Computed values

Within B3LYP, Ag1 Ga1 O4 Si1 [I2₁2₁2₁, No. 24] (at a pressure of 3 GPa) is found to have a computed Eg of 3.20 eV.
Mo1 N1 [P6₃/mmc, No. 194] ((10-10) plane strained biaxially by -0.8%) was studied in PET-OMat-S (machine-learned potential), where its cell volume per atom equals 10.0 Å3/atom. In experiments on unstrained Mo1 N1 (P63mc), the volume is 10.01 Å³/atom (diffraction).
O4 Sn1 Te1 [Pnma, No. 62] was studied in HSE06@PBE, where its computed minimum direct band gap equals 2.751 eV.
HfSi5N8 [I-4] was studied in LDA (remark: doubtful), where its hole effective mass mh* harmonically averaged over directions equals 2.080 m0.
ordered Sc₀.₆In₀.₄N [I4/mmm, No. 139] ((001) plane strained biaxially by +1.5%) was studied in PBE, where its lattice constant a equals 3.293 angstrom, its unit-cell parameter c equals 22.76 angstrom, its theoretical density equals 5.848 g/cm3, its average nearest-neighbor distance ⟨dNN⟩ equals 2.245 angstrom, its minimum first-shell distance around N equals 2.182 angstrom and its longest N bond length in the first coordination shell equals 2.347 angstrom.
Within PBEsol, MoRu [P-6m2] (+0.8% biaxial strain in the (0001) plane) (remark: without LO-TO splitting) is found to have a highest optical phonon frequency at Γ of 161 cm⁻¹.
Within PBEsol, Al2 Cu2 Ga1 [P3m1, No. 156] (at a pressure of 8 GPa) is found to have a lattice constant a of 4.012 angstrom, a unit-cell parameter c of 4.866 angstrom, a theoretical density of 6.138 g/cm3, an average nearest-neighbor distance ⟨dNN⟩ of 2.397 angstrom, a minimum first-shell distance around Al of 2.392 angstrom and a longest Al bond length in the first coordination shell of 2.890 angstrom.
rock-salt ZrN was studied in PBE (remark: doubtful), where its cell volume per atom equals 12.2 Å3/atom. In experiments on it, the volume is 11.99 Å³/atom (diffraction).
Cd3SSeTe [Imm2] (+1% biaxial strain in the (001) plane) was studied in PET-OMAD-S (machine-learned potential), where its energy relative to the unstrained structure equals 0.843 meV/atom and its direction-averaged in-plane stress σip (positive for tension) equals 0.475 GPa.
Within PBE, Co5Ag6Au [P3m1] is found to have a computed Eg of 0.00 eV.
Hf2 N4 W1 Zr1 [P2/m, No. 10] was studied in PBEsol, where its theoretical density equals 12.90 g/cm3, its average nearest-neighbor distance ⟨dNN⟩ equals 2.215 angstrom, its lattice constant a equals 5.439 angstrom, its unit cell dimension b equals 3.166 angstrom, its unit-cell parameter c equals 5.466 angstrom and its β angle of the conventional unit cell equals 109.7 degrees.
Within revPBE, Bi1 Er1 Pt1 [F-43m, No. 216] is found to have a total magnetic moment per atom of 0.87 μ_B/atom.
SnC2O6 [C222] was studied in LDA, where its conduction-band effective mass equals 0.66 m0.
Within PW91, ordered Si₀.₅Ge₀.₅ [P6₃/mmc, No. 194] (remark: doubtful: it includes the strain energy of another functional's geometry) is found to have a ΔE relative to P3m1 of 349.9 meV/atom.
orthorhombic tridymite (SiO₂) [C222₁, No. 20] was studied in PBE, where its longest Si bond length in the first coordination shell equals 1.637 angstrom.
Within B3PW91, CdI2-type SnSe₂ (under uniaxial strain of +1.5% in the [1-100] direction, other dimensions fixed) is found to have a computed Eg of 1.29 eV. Experiment gives unstrained SnSe2 (trigonal, P-3m1) a band gap of 0.97 eV (indirect).